A sheet of Bi2Te3 was studied in GGA-PBEsol, where its lattice parameter a equals 4.337 Å, its average nearest-neighbour interatomic distance equals 3.076 Å, its height difference Δz between the highest and lowest atoms equals 7.505 Å, its d_min(Bi–first shell) equals 3.039 Å and its longest Bi bond length in the first coordination shell equals 3.224 Å. Within r²SCAN, TiO2 [P6222] is found to have a lattice parameter a of 5.710 Å, a lattice parameter c of 6.274 Å, a density of 2.245 g/cm3 and an average nearest-neighbour interatomic distance of 1.808 Å. When TiO2 (rutile, P42/mnm) is measured, the density is 4.2 g/cm³. sodium silver oxide (NaAgO) [F4̄3m] was studied in GGA-PBEsol, where its lattice parameter a equals 5.585 Å, its density equals 5.599 g/cm3, its average nearest-neighbour interatomic distance equals 2.418 Å, its d_min(Na–first shell) equals 2.418 Å and its longest Na bond length in the first coordination shell equals 2.418 Å. cobalt nickel silicide (CoNi₄Si₁₀) [R3̄m] (ε_biax = +2.4% in the (0001) plane) was studied in DFT-LDA, where its lattice parameter a equals 3.863 Å, its lattice parameter c equals 45.56 Å, its density equals 4.862 g/cm3, its average nearest-neighbour interatomic distance equals 2.299 Å, its d_min(Ni–first shell) equals 2.294 Å and its longest Ni bond length in the first coordination shell equals 2.366 Å. NaIO2F2 [Cmcm] was studied in GGA-PBEsol, where its lattice parameter a equals 7.080 Å, its b equals 7.354 Å, its lattice parameter c equals 7.168 Å, its density equals 3.913 g/cm3, its average nearest-neighbour interatomic distance equals 1.973 Å and its d_min(Na–first shell) equals 2.342 Å. When it is measured, a = 6.929 Å (on the paper's own axes). Ge1 Ni3 Pt1 Si3 [Pm] (at 3 gigapascals) was studied in GGA-PBEsol, where its lattice parameter a equals 5.222 Å, its b equals 3.428 Å, its lattice parameter c equals 5.698 Å, its density equals 8.597 g/cm3, its average nearest-neighbour interatomic distance equals 2.308 Å and its d_min(Pt–first shell) equals 2.357 Å. Within DFT-LDA, the Mo-Pt compound MoPt₅ [Cm] (ε_biax = +2% in the (001) plane) is found to have a lattice parameter a of 10.46 Å, a b of 2.807 Å, a lattice parameter c of 6.345 Å, a density of 19.84 g/cm3, an average nearest-neighbour interatomic distance of 2.676 Å and a d_min(Mo–first shell) of 2.642 Å. the Fe-Ni compound Fe₅Ni [Cmmm] was studied in GGA-PBE, where its lattice parameter a equals 4.025 Å, its b equals 12.06 Å, its lattice parameter c equals 2.874 Å, its density equals 8.044 g/cm3, its average nearest-neighbour interatomic distance equals 2.464 Å and its d_min(Fe–first shell) equals 2.459 Å. cadmium chloride (CdCl₂) [R3̄m] was studied in PBE+D3(BJ), where its lattice parameter a equals 3.864 Å, its lattice parameter c equals 17.57 Å, its density equals 4.021 g/cm3, its average nearest-neighbour interatomic distance equals 2.657 Å, its d_min(Cd–first shell) equals 2.657 Å and its longest Cd bond length in the first coordination shell equals 2.657 Å. In the lab, it shows a = 3.846 Å (CdCl2 type) and a density of 4.05 g/cm³ (298 K). Within GGA-PBEsol, monoclinic InGaO₃ (uniaxial strain ∥ [010]: -0.5%) is found to have a lattice parameter a of 13.03 Å, a b of 3.217 Å, a lattice parameter c of 6.021 Å, a density of 6.253 g/cm3, an average nearest-neighbour interatomic distance of 1.901 Å and a d_min(Ga–first shell) of 1.829 Å. Within rev-vdW-DF2, BN [Fmm2] is found to have a lattice parameter a of 2.514 Å, a b of 6.597 Å, a lattice parameter c of 4.348 Å, a density of 2.286 g/cm3, an average nearest-neighbour interatomic distance of 1.450 Å and a d_min(N–first shell) of 1.450 Å. When BN (zincblende, F-43m) is measured, the density is 3.45 g/cm³ (experimental, not X-ray). Within GGA-PBE, the Pd-Pt-Al compound PdPtAl₄ [R3̄m] (at 7.5 gigapascals) is found to have a lattice parameter a of 4.133 Å, a lattice parameter c of 20.21 Å, a density of 6.823 g/cm3, an average nearest-neighbour interatomic distance of 2.529 Å and an average nearest-neighbor distance at the 8-coordinate Pt site of 2.530 Å. As1 Ga4 P1 Sb2 [P1] (uniaxial strain ∥ [100]: +0.75%) was studied in GGA-PBE, where its lattice parameter a equals 7.297 Å, its b equals 8.379 Å, its lattice parameter c equals 8.385 Å, its density equals 5.003 g/cm3, its average nearest-neighbour interatomic distance equals 2.497 Å and its d_min(Ga–first shell) equals 2.410 Å. indium gallium selenide (In₃GaSe₄) [I422] (ε_biax = -1.2% in the (110) plane) was studied in GGA-PBEsol, where its lattice parameter a equals 7.774 Å, its lattice parameter c equals 6.612 Å, its density equals 6.069 g/cm3, its average nearest-neighbour interatomic distance equals 2.777 Å, its d_min(Se–first shell) equals 2.612 Å and its longest Se bond length in the first coordination shell equals 2.617 Å. Within GGA-PBEsol, W3MoO12 [P4mm] (-1.5% biaxial strain in the (001) plane) is found to have a lattice parameter a of 5.241 Å, a lattice parameter c of 7.997 Å, a density of 6.346 g/cm3, an average nearest-neighbour interatomic distance of 1.811 Å, a d_min(Mo–first shell) of 1.724 Å and a longest Mo bond length in the first coordination shell of 1.873 Å. Within GGA-PBE, AgCd [Pm-3m] is found to have a lattice parameter a of 3.390 Å, a density of 9.391 g/cm3 and an average nearest-neighbour interatomic distance of 2.936 Å. When it is measured, a = 3.33 Å (β', B2, phase below 210 °C). GaAlO3 [R3] (+2% biaxial strain in the (0001) plane) was studied in GGA-PBEsol, where its lattice parameter a equals 5.011 Å, its lattice parameter c equals 13.68 Å, its density equals 4.848 g/cm3, its average nearest-neighbour interatomic distance equals 1.903 Å, its d_min(Al–first shell) equals 1.875 Å and its longest Al bond length in the first coordination shell equals 2.028 Å. TiZr2TaSi4 [Pmm2] (+1.6% uniaxial strain along [010]) was studied in GGA-PBE, where its lattice parameter a equals 3.725 Å, its b equals 7.724 Å, its lattice parameter c equals 4.647 Å, its density equals 6.503 g/cm3, its average nearest-neighbour interatomic distance equals 2.648 Å and its d_min(Si–first shell) equals 2.598 Å. Pd2Se3S [P21] (+0.75% biaxial strain in the (001) plane) was studied in rev-vdW-DF2, where its lattice parameter a equals 5.930 Å, its b equals 5.831 Å, its lattice parameter c equals 7.139 Å, its density equals 6.483 g/cm3, its average nearest-neighbour interatomic distance equals 2.378 Å and its d_min(Se–first shell) equals 2.273 Å. Na3 S1 Se5 Y3 [Cm] was studied in r²SCAN, where its lattice parameter a equals 7.110 Å, its b equals 12.31 Å, its lattice parameter c equals 7.278 Å, its density equals 4.204 g/cm3, its average nearest-neighbour interatomic distance equals 2.862 Å and its interaxial angle β in the conventional cell equals 109.0 °. cobalt palladium telluride (Co₃PdTe₄) [P2/m] was studied in GGA-PBE (remark: doubtful), where its lattice parameter a equals 5.417 Å, its b equals 3.970 Å, its lattice parameter c equals 6.977 Å, its density equals 8.785 g/cm3, its average nearest-neighbour interatomic distance equals 2.616 Å and its interaxial angle β in the conventional cell equals 91.39 °. aluminum zirconium carbide (Al₄ZrC₄) [P3̄m1] (at 12 gigapascals) was studied in r²SCAN, where its lattice parameter a equals 3.278 Å, its lattice parameter c equals 21.55 Å, its density equals 4.095 g/cm3, its average nearest-neighbour interatomic distance equals 2.002 Å, its d_min(Al–first shell) equals 1.879 Å and its longest Al bond length in the first coordination shell equals 2.134 Å. Experimentally, Al4ZrC4 (P-3m1) at ambient pressure has a = 3.325, c = 21.972 Å (X-ray powder diffraction). Hf2 S7 Se1 Sn2 [Cm] (uniaxial strain ∥ [001]: +2%) was studied in r²SCAN, where its lattice parameter a equals 12.83 Å, its b equals 7.360 Å, its lattice parameter c equals 7.506 Å, its density equals 5.157 g/cm3, its average nearest-neighbour interatomic distance equals 2.563 Å and its d_min(S–first shell) equals 2.518 Å. Within PBE+D3(BJ), Ga4 Se3 Te1 [P3m1] (uniaxial strain ∥ [0001]: -0.5%) is found to have a lattice parameter a of 3.859 Å, a lattice parameter c of 15.88 Å, a density of 5.215 g/cm3, an average nearest-neighbour interatomic distance of 2.486 Å, a d_min(Ga–first shell) of 2.435 Å and a longest Ga bond length in the first coordination shell of 2.620 Å.